DFT results

Task: estimate the DFT-PBEsol result for ordered Ga$_{0.125}$Al$_{0.875}$P (No. 6) (remark: without LO-TO splitting).
Answer: highest phonon wavenumber at q = 0 (without LO–TO splitting) 434 cm⁻¹

Q: What does DFT-PBEsol give for hcp Co (remark: without LO-TO splitting)?
A: The highest phonon wavenumber at q = 0 (without LO–TO splitting) is 270 cm⁻¹.

Q: What does MACE-MPA-0 (machine-learned potential) give for SrFeSnBi (I4/mmm) (remark: without LO-TO splitting)?
A: The highest phonon wavenumber at q = 0 (without LO–TO splitting) is 188 cm⁻¹.

Task: estimate the SevenNet-l3i5 (machine-learned potential) result for NbFe$_{3}$ (No. 225) (remark: without LO-TO splitting).
Answer: highest phonon wavenumber at q = 0 (without LO–TO splitting) 253 cm⁻¹

Q: What does PET-MAD-S 1.6 (machine-learned potential) give for NbW$_{2}$Al$_{6}$ (No. 21) (remark: without LO-TO splitting)?
A: The highest phonon wavenumber at q = 0 (without LO–TO splitting) is 374 cm⁻¹.

Task: estimate the PET-OMAD-S (machine-learned potential) result for SnGe (P63/mmc) (remark: without LO-TO splitting).
Answer: highest phonon wavenumber at q = 0 (without LO–TO splitting) 140 cm⁻¹

Task: estimate the MACE-MPA-0 (machine-learned potential) result for VNb$_{2}$WC$_{4}$ (No. 25) (remark: without LO-TO splitting).
Answer: highest phonon wavenumber at q = 0 (without LO–TO splitting) 590 cm⁻¹

Measurements on SiC (3-layer polytype, F-43m) find a highest zone-centre phonon of 795 cm⁻¹ (Raman).
Task: estimate the GFN1-xTB (tight binding) result for SiC (No. 156) (remark: without LO-TO splitting).
Answer: highest phonon wavenumber at q = 0 (without LO–TO splitting) 830 cm⁻¹